Calculated properties

## rhombohedral GeSi<sub>8</sub>C in R3m
DFT-r2SCAN results
DOS near E<sub>F</sub> (about ±0.2 eV): 0.036 states/eV per atom
Voigt–Reuss–Hill shear modulus: 66.10 GPa
Hill Young's modulus E<sub>H</sub>: 162.9 GPa
C11: 181.8 GPa
C12: 61.48 GPa
C13: 47.29 GPa

## cubic GaTi<sub>3</sub>C in Pm-3m
r²SCAN+SOC results
heat of formation: -0.74 eV atom⁻¹

## orthorhombic cesium lead tribromide (CsPbBr<sub>3</sub>) in Cmcm, +1% [100] uniaxial strain
DFT-PBEsol results
V/N: 37.2 Å^3/atom
experiment: unstrained CsPbBr3 (Pnma): volume = 39.83 Å³/atom (diffraction)

## Ag5Cu3 in P2/m
DFT-r2SCAN results
DOS near E<sub>F</sub> (about ±0.2 eV): 0.298 states/eV per atom
Voigt–Reuss–Hill shear modulus: 31.40 GPa
Hill Young's modulus E<sub>H</sub>: 86.49 GPa
isotropic Poisson ratio (VRH): 0.377
longitudinal sound velocity v<sub>l</sub> (polycrystalline): 3.989 km s⁻¹
transverse wave speed c<sub>T</sub> in a polycrystalline solid: 1.771 km s⁻¹

## triclinic C<sub>2</sub>INO in P-1
r²SCAN+D3(BJ) results
density: 2.913 g/cm3
mean nearest-neighbour (NN) spacing: 1.369 Å
a-axis lattice constant: 4.098 Å
b-axis lattice constant: 7.172 Å
c: 7.342 Å
avg. 1NN shell distance (I site): 2.118 Å

## tetragonal Fe<sub>4</sub>RuTi<sub>5</sub> in P4/mmm, +1.6% [110] uniaxial strain
DFT-r2SCAN results
a-axis lattice constant: 2.983 Å
c: 14.79 Å
density: 7.111 g/cm3
mean nearest-neighbour (NN) spacing: 2.551 Å
minimum first-shell distance around Ru: 2.602 Å
largest Ru–ligand distance in the first coordination shell: 2.641 Å

## tetragonal Ag<sub>4</sub>Cl<sub>2</sub>IBr in I-4
DFT (LDA) results
heat of formation: -0.44 eV atom⁻¹

## paraguanajuatite (bismuth(III) selenide), +0.5% [11-20] uniaxial strain
GFN1-xTB (tight binding) results
V/N: 25.7 Å^3/atom
experiment: unstrained Bi2Se3 (R-3m): volume = 28.38 Å³/atom (diffraction)

## YPt2NiGa4 in R-3m
r²SCAN+rVV10 results
heat of formation: -0.69 eV atom⁻¹

## FeCuO3 in R-3
DFT-PBEsol results
magnetic moment: 0.00 μB/atom

## L10 PtCo
DFT (LDA) results
magnetic moment: 1.04 μB/atom
experiment: net moment = 1.2 μB/atom

## LaSc2O4 in Cmcm
vdW-DF-cx results
DOS near E<sub>F</sub> (about ±0.4 eV): 0.275 states/eV per atom

## tetragonal Rh<sub>3</sub>Cr<sub>2</sub> in I4/mmm
SevenNet-l3i5 (machine-learned potential) results
heat of formation: -0.15 eV atom⁻¹

## monoclinic C<sub>4</sub>H<sub>8</sub>N<sub>2</sub>O<sub>4</sub> in C2/m, P = 4 GPa
DFT (LDA) results
V/N: 7.6 Å^3/atom
experiment: C4H8N2O4 (C2/m) at ambient pressure: volume = 9.35 Å³/atom (diffraction)

## monoclinic Cd<sub>2</sub>AgCu<sub>3</sub>Si<sub>2</sub>S<sub>8</sub> in C2
PET-OMAD-S (machine-learned potential) results
frequency of the lowest Γ-point optical mode (negative values denote imaginary frequencies): 42.93 cm⁻¹

## rhombohedral CuCo<sub>3</sub>VTa in R3m
DFT-HSE06 results
remark: doubtful: the cells may be in different spin or electronic states, so their differences needn't come from the stated change
DOS near E<sub>F</sub> (about ±0.2 eV): 0.300 states/eV per atom

## wurtz-stannite Cu<sub>2</sub>MgSiSe<sub>4</sub>
MN12-SX results
calculated smallest direct gap: 2.240 eV

## chalcopyrite copper gallium telluride
DFT-r2SCAN results
heat of formation: -0.35 eV atom⁻¹
experiment: formation enthalpy = -168.2 kJ/mol

## orthorhombic bismuth niobate (BiNbO<sub>4</sub>) in Cmc2<sub>1</sub>, uniaxial strain ∥ [010]: +2%, transverse dimensions constant
DFT-PBEsol results
harmonic average of the effective mass of holes over crystal directions: 1.429 m0
ΔE vs. the undeformed cell: 1.363 meV/atom
longitudinal stress in uniaxial tension (+) or compression (−): 1.998 GPa

## trigonal ordered ZnS<sub>0.25</sub>Te<sub>0.75</sub> in P3m1
DFT-PBEsol results
electron band mass: 0.12 m0

## trigonal Ta<sub>2</sub>HfSiC<sub>4</sub> in P3m1
r²SCAN-L results
heat of formation: -0.13 eV atom⁻¹

## tetragonal Ru<sub>3</sub>CuNi<sub>2</sub>Pt<sub>2</sub> in I4mm
DFT-PBEsol results
heat of formation: 0.12 eV atom⁻¹

## Li10Zn4O9 in P42/nmc, +0.5% biaxial strain in the (001) plane
DFT-HSE06 results
electron band mass: 0.52 m0

## hexagonal tungsten disulphide (WS<sub>2</sub>) in P-6m2, P = 1 GPa
rev-vdW-DF2 results
V/N: 18.1 Å^3/atom
experiment: WS2 (R3m) at ambient pressure: volume = 17.74 Å³/atom (diffraction)

## tetragonal CuV<sub>5</sub>Si<sub>2</sub> in P-4m2
DFT-r2SCAN results
heat of formation: -0.36 eV atom⁻¹

## Sr3CoZnO6 in R-3c, spins ferromagnetic
DFT-r2SCAN results
heat of formation: -2.35 eV atom⁻¹

## Ta3NbO6 in P-1
DFT-HSE06 results
calculated E<sub>gap</sub>: 0.89 eV

## rhombohedral ordered In<sub>0.4</sub>Al<sub>0.6</sub>P in R3m, (0001) in-plane biaxial strain of +1%
DFT-PBEsol results
strain along the (0001) plane normal: -0.566 %

## monoclinic Pt<sub>5</sub>Au in C2/m, P = 16 GPa
DFT-HSE06 results
DOS near E<sub>F</sub> (about ±0.2 eV): 0.977 states/eV per atom

## cubic PtCoAs in F-43m
PET-OMat-S (machine-learned potential) results
frequency of the lowest Γ-point optical mode (negative values denote imaginary frequencies): 174.8 cm⁻¹

## rhombohedral FeTeBr in R3m
MGGAC results
remark: not the ground state
largest on-site spin moment: 3.404 μ_B

## Mn5Ni in P-62m
LDA (VWN) results
calculated E<sub>gap</sub>: 0.00 eV